DFT results

Crystal  Symmetry  Case  Functional  Remark  Volume [Å³ per atom]  measured
ordered Hf0.5Ti0.5O2  I-4m2  -  SevenNet-l3i5 (machine-learned potential)  -  13.0  -
In2GeO2  C2/c  -  MACE-MPA-0 (machine-learned potential)  -  20.2  -
WCo3  Pmmm  spins alternating (110) planes  PBEsol  -  11.4  WCo3 (P63/mmc): volume = 11.69 Å³/atom (diffraction)
TiVO4  Cmmm  -1.6% biaxial strain in the (100) plane  MACE-MPA-0 (machine-learned potential)  -  10.3  -
CsCl-type IrAl  -  -2% uniaxial strain along [111]  MACE-MPA-0 (machine-learned potential)  -  13.5  -
Cr6GaBi  P-6m2  -  LDA  doubtful  13.1  -
ordered Sc0.25Ga0.25Al0.5N  Cm  -3% uniaxial strain along [010]  PET-MAD-S 1.6 (machine-learned potential)  -  11.5  -
carbon  Fd-3m  +0.75% biaxial strain in the (111) plane  PBE  -  5.8  unstrained C (Fd-3m): volume = 5.67 Å³/atom (323 K, diffraction)
TiCoSi  P-62m  +0.5% biaxial strain in the (0001) plane  SevenNet-0 (machine-learned potential)  -  13.0  -
HfO2  P42/nmc  -  PBE  -  11.1  HfO2 (P21/c): volume = 11.53 Å³/atom (diffraction)
fcc nickel  -  -  PBE  -  10.8  volume = 10.94 Å³/atom (diffraction)
Hf3WO8  Pmmm  +1% biaxial strain in the (001) plane  CHGNet 0.3.0 (machine-learned potential)  -  11.1  -